Computed values

crystal & space group & system & functional & remark & result & expt. \\
\hline
WTeMo2O12 & Cm & -1% biaxial strain in the (001) plane & PBEsol & - & average in-plane stress (tensile positive) -4.177 GPa & - \\
In7GaAsSb7 & R3m & +2.4% uniaxial strain along [0001] & PBE & - & mean atomic volume 35.4 Å3/atom & - \\
fcc Ti & - & - & optB88-vdW & - & bulk modulus B_0 112 GPa & Ti (α (hcp), P63/mmc): bulk modulus 105.1 GPa \\
LiCoOSe & R3m & at 6 GPa & PBE+U & doubtful & harmonic average of the effective mass of holes over crystal directions 2.926 m_e & - \\
CaPd2Ge2 & I4/mmm & at 8 GPa & r2SCAN & - & a-axis lattice constant 4.162 Å; lattice parameter c 10.09 Å; D_calc 7.563 g cm⁻³; average nearest-neighbor distance 2.585 Å; average Ca-site bond length (16 nearest neighbors) 3.225 Å & CaPd2Ge2 (ThCr2Si2-type tetragonal, I4/mmm) at ambient pressure: a = 4.322, c = 9.967 Å (300 K, powder XRD) \\
LaFeO3 & Pm-3m & - & PBEsol & - & heat of formation -2.49 eV/atom & LaFeO3 (Pnma): formation enthalpy -1374 kJ/mol, or -2.848 eV/atom (298 K) \\
Fe2Co3Ni3 & P-4m2 & -1% biaxial strain in the (001) plane & PET-OMat-S (machine-learned potential) & - & mean atomic volume 10.9 Å3/atom & - \\
rock-salt PbTe & Fm-3m & - & GW (G0W0 from PBE) & - & theoretical VBM–CBM gap 1.02 eV & band gap 0.32 eV (rock salt, 300 K, earlier experiment) \\
V6BiSb & P-6m2 & - & PET-OMat-S (machine-learned potential) & - & minimum optical phonon frequency ω_min at the Γ point (imaginary modes negative) 94.22 cm⁻¹ & - \\
Rb2SbBr6 & Fm-3m & - & PBEsol & - & mean atomic volume 33.2 Å3/atom & Rb2SbBr6 (I41/amd): volume 34.54 Å³/atom (diffraction) \\
Au2SrSnO4 & P-3m1 & +3.6% biaxial strain in the (10-10) plane & SevenNet-l3i5 (machine-learned potential) & - & ΔE vs. the undeformed cell 17.44 meV atom⁻¹; average in-plane stress (tensile positive) 4.245 GPa & - \\
ordered Ga0.2Al0.8As & Cm & -3% uniaxial strain along [001] & PBEsol & doubtful & CBM effective mass 0.31 m_e & - \\